Simulation summary

SCAN+rVV10 predicts that a ZnLiNaO2(100) slab (C2/m, no. 12) (thickness t = 15.8 Å) has a conduction band minimum below the vacuum level of 1.98 eV.

HISS+SOC predicts that a Zn3Mg2Se2Te3(11-20) slab (R3m, no. 160) (thickness t = 6.4 Å) has a conduction band minimum below the vacuum level of 3.16 eV.

MS-B86bl gives the (010) surface of CsHgFCl2 (P21/m) (9.0 Å film) (remark: doubtful: the cells may differ in a second way, such as a distortion that only some of them made, so their differences needn't come from the stated change) a conduction band minimum below the vacuum level of 3.06 eV.

PBEsol+D3(BJ) gives an Al2Ga3As2Sb3(100) slab (I-4m2, no. 119) (thickness t = 4.2 Å) (remark: doubtful: the cells may differ in a second way, such as a distortion that only some of them made, so their differences needn't come from the stated change) a conduction band minimum below the vacuum level of 3.78 eV.

hybrid DFT (HSE06) gives an Al4InAs2Sb3(010) slab (Cm, no. 8) (thickness t = 4.3 Å) a conduction band minimum below the vacuum level of 3.48 eV.

DFT-PBEsol gives a Zn2MgS2Te(100) slab (Imm2, no. 44) (thickness t = 8.0 Å) a conduction band minimum below the vacuum level of 3.54 eV.

HSE06@PBE predicts that a Ge2Si(101) slab (I41/amd, no. 141) (3.9 Å film with H-terminated surfaces) has a conduction band minimum below the vacuum level of 2.59 eV.

HSEsol gives a 2D sheet of CoTeI (C2/m, no. 12) (layer count 2) a conduction band minimum below the vacuum level of 4.09 eV.

DFT-PBEsol predicts that a ZnCdBeTe3(11-20) slab (P3m1, no. 156) (thickness t = 4.3 Å) has a conduction band minimum below the vacuum level of 3.10 eV.

hybrid DFT (HSE06) predicts that an In3NAsSb(010) slab (Cm, no. 8) (thickness t = 6.1 Å) has a conduction band minimum below the vacuum level of 4.13 eV.

hybrid DFT (HSE06) gives a CdBaOPo(11-20) slab (P63mc, no. 186) (thickness t = 6.7 Å) a conduction band minimum below the vacuum level of 2.58 eV.

v2-sregTM predicts that a W2SrO6(010) slab (C2/m, no. 12) (thickness t = 8.8 Å) has a conduction band minimum below the vacuum level of 4.15 eV.

HSE12s gives a ZnBeS2(110) slab (Pmn21, no. 31) (thickness t = 9.7 Å) a conduction band minimum below the vacuum level of 3.20 eV.

DFT (r2SCAN) predicts that the (010) surface of Ga3AlSeTe5 (Cm) (4.1 Å film) has a conduction band minimum below the vacuum level of 3.86 eV.

DFT-PBEsol gives a NiTlO3(001) slab (Pnma, no. 62) (thickness t = 5.2 Å) a conduction band minimum below the vacuum level of 5.76 eV.

r²SCAN+D3(BJ)-ATM gives a 2D sheet of GaInSeTe (P3m1, no. 156) (layer count 2) (remark: doubtful) a conduction band minimum below the vacuum level of 4.94 eV.

hybrid DFT (HSE06) predicts that a RhTlFr2F6(110) slab (Fm-3m, no. 225) (thickness t = 9.8 Å) has a conduction band minimum below the vacuum level of 2.60 eV.

HSE12s gives the (100) surface of Na2BaSiSe4 (I-42m) (11.1 Å film) a conduction band minimum below the vacuum level of 3.25 eV.

DFT (r2SCAN) gives a wurtzite CdTe(10-10) slab (thickness t = 15.8 Å) a conduction band minimum below the vacuum level of 3.99 eV. In experiments on CdTe (F-43m), the electron affinity is 4.28 eV.

vdW-DF-C09 gives a TlLi2Cl3(010) slab (Immm, no. 71) (thickness t = 10.2 Å) a conduction band minimum below the vacuum level of 2.53 eV.

HISS gives an AgCl(110) slab (P42/mnm, no. 136) (thickness t = 17.5 Å) (remark: doubtful: the cells may differ in a second way, such as a distortion that only some of them made, so their differences needn't come from the stated change) a conduction band minimum below the vacuum level of 4.27 eV. In experiments on AgCl (Fm-3m), the electron affinity is 3 eV.

DFT-PBEsol gives a CdK2Cs2P2(11-20) slab (R-3m, no. 166) (thickness t = 8.6 Å) a conduction band minimum below the vacuum level of 2.24 eV.

hybrid DFT (HSE06) predicts that a Bi2AcLi2Rb(11-20) slab (P-3m1, no. 164) (thickness t = 4.9 Å) has a conduction band minimum below the vacuum level of 2.33 eV.

r²SCAN+rVV10 gives a sheet of GeBiSbTe4 (Pm) (2 layers) (remark: doubtful) a conduction band minimum below the vacuum level of 5.29 eV.